Simulation summary

According to DFT-r2SCAN, tetragonal AgRh2Hf in P4/mmm has a mean interband ε2 from 800 to 2500 nm of 21. According to r2SCAN+rVV10, monoclinic SbBO3 in C2/c has an electron effective mass of 2.00 m_e. According to DFT-r2SCAN, MgPt2Ag in P4/mmm has a field gradient Vzz (Mg) of -0.79 ×10²¹ V/m², a field gradient's asymmetry (Mg) of 0.00, a quadrupole coupling size (Mg) of 3.80 MHz, a highest NQR line (Mg) of 1.14 MHz, a field gradient Vzz (Ag) of -6.67 ×10²¹ V/m² and a field gradient's asymmetry (Ag) of 0.00. According to r2SCAN+rVV10, AgIn5S8 in C2 has an electron mass (at 6° from the normal to the ab plane) of 0.20 m_e, an electron mass (at 6° from a) of 0.21 m_e and an electron mass (along b) of 0.23 m_e. When AgIn5S8 (alloy, Fd-3m) is measured, the electron mass is 0.2 m_e (fit to temperature-dependent Hall data). At the DFT-r2SCAN level, monoclinic NiCo3 in P21/m shows a site moments (Ni) of 0.76 μB. According to r2SCAN+U, cubic IrCu6O8Cl in Fm-3m has a mean Bader basin volume (Cu) of 10.6 Å³, a mean Bader basin volume (Ir) of 11.6 Å³, a mean Bader basin volume (O) of 10.4 Å³ and a mean Bader basin volume (Cl) of 27.8 Å³. According to r2SCAN+rVV10, C6H6AgClO4 in Cmcm has a theoretical least direct gap of 3.50 eV. According to r2SCAN+rVV10 shifted to the HSE06 gap, C2H9N4O5P in P-1 has a refractive index at long wavelengths of 1.57, an electronic permittivity of 2.47, a refractive index at 589 nm of 1.59, a birefringence at long wavelengths of 0.195, a birefringence at 589 nm of 0.208 and a Abbe number of 52. At the DFT-r2SCAN level, Fe3PtAl4 in Pmmm shows a sizes of spin moments (with spin-orbit coupling, Fe) of 2.17 μB. According to r2SCAN+rVV10, rhombohedral FrCmS2 in R-3m has a theoretical least direct gap of 2.30 eV and a theoretical band gap with spin-orbit coupling of 2.07 eV. According to DFT-r2SCAN, rhombohedral AlZnNiLa in R3m has a theoretical band gap of 0.00 eV. According to DFT-r2SCAN, orthorhombic AlLiSe2 in Pna21 has a bulk over shear modulus of 2.01, a longitudinal sound speed of 4.40 km/s, a transverse sound speed of 2.41 km/s, a mean sound speed of 2.68 km/s, a Debye temperature of 280 K and a minimum lattice thermal conductivity of 0.63 W/(m K). According to DFT-HSE06, monoclinic WTa2Te6 in C2/m has a theoretical band gap with spin-orbit coupling of 0.00 eV. According to r2SCAN+rVV10, monoclinic C15H18O5 in P21 has a mean Bader charge (C) of 0.27 e, a mean Bader charge (H) of 0.11 e and a mean Bader charge (O) of -1.19 e. According to r2SCAN+rVV10, triclinic C7H7Ag2BrO8S in P-1 has an electron mass (at 6° from [101]) of 1.6 m_e and an electron mass (at 19° from [10−1]) of 3.1 m_e. According to r2SCAN+U, orthorhombic AuZnCuO4 in Imma has an electrons per atom (filled shells, Cu 3d) of 9.0, a band centre from the valence band top (filled shells, Cu 3d) of -4.54 eV, an electrons per atom (filled shells, Zn 3d) of 9.9, a band centre from the valence band top (filled shells, Zn 3d) of -5.12 eV, an electrons per atom (filled shells, Au 5d) of 8.7 and a band centre from the valence band top (filled shells, Au 5d) of -3.91 eV. According to r2SCAN+U, monoclinic VInZnF6 in C2 has an electron density of states mass of 10 m_e, an effective density of conduction states at 300 K of 8.1e+20 per cm³, a distance to the next conduction band of its spin of 1.66 eV, a distance to the conduction bottom of the other spin of 1.30 eV, a hole mass of 5.2 m_e and a hole density of states mass of 4.4 m_e. At the DFT-r2SCAN level, CaZn in Cmcm shows a width of hyperbolic range of 0.00 eV and a mean interband ε2 from 800 to 2500 nm of 29. According to r2SCAN+U, orthorhombic FeBi3O6 in Cmc21 has a density of 8.38 g/cm³. At the DFT-r2SCAN level, YCr2Mn10 in Cmcm shows a volume of 16.1 Å³/atom. According to r2SCAN+rVV10, monoclinic Y6Si2TeSe3 in C2/m has an electrons per atom (filled shells, Y 4d) of 2.1, a band centre from the Fermi level (filled shells, Y 4d) of -3.19 eV, an electrons per atom (filled shells, Si 3p) of 3.3, a band centre from the Fermi level (filled shells, Si 3p) of -1.86 eV, an electrons per atom (filled shells, Te 5s) of 1.6 and a band centre from the Fermi level (filled shells, Te 5s) of -12.68 eV. At the DFT-r2SCAN level, ScMgAg4 in Cmmm shows a reflectance (450 nm) of 45 %, a reflectance (550 nm) of 49 %, a reflectance (633 nm) of 51 % and a reflectance (650 nm) of 52 %. At the DFT-r2SCAN level, tetragonal AlCo4Y2Ge3 in P-4m2 shows a nearest neighbours (Co–Ge) of 2.35 Å, a nearest neighbours (Co–Al) of 2.40 Å and a nearest neighbours (Y–Co) of 3.03 Å. At the r2SCAN+rVV10 level, triclinic C26H24CoN10O4S4 in P-1 shows an electron effective mass of 11.00 m_e.